Simulation summary

As measured, Pt3V (I4/mmm) has a saturation moment per atom of 0.025 μB (4.2 K, high-field magnetization to 150 kOe). With DFT (PBEsol), we obtain for TiAl3-type Pt<sub>3</sub>V a net magnetization of 0.12 Bohr magnetons per atom.

Calculations on Ru3HgC (R-3m) with DFT (PBE) yield a net magnetization of 0.05 Bohr magnetons per atom.

In experiments on GaAs (F-43m), the ionisation energy is 5.5 eV (sum of gap and electron affinity). Calculations on the (10-10) surface of wurtzite GaAs (P63mc) (6.9 Å film) with DFT-LDA yield an ionization energy of 5.16 eV.

With r2SCAN meta-GGA, we obtain for Li substituting for Na in Na2Ta4O11 (R-3c) (1 in 4) an a of 6.225 angstrom, a length of lattice vector c of 36.72 angstrom, a ⟨d⟩ from the doped site to its 7 NNs of 2.541 angstrom and a volume change per atom of 0.069 %.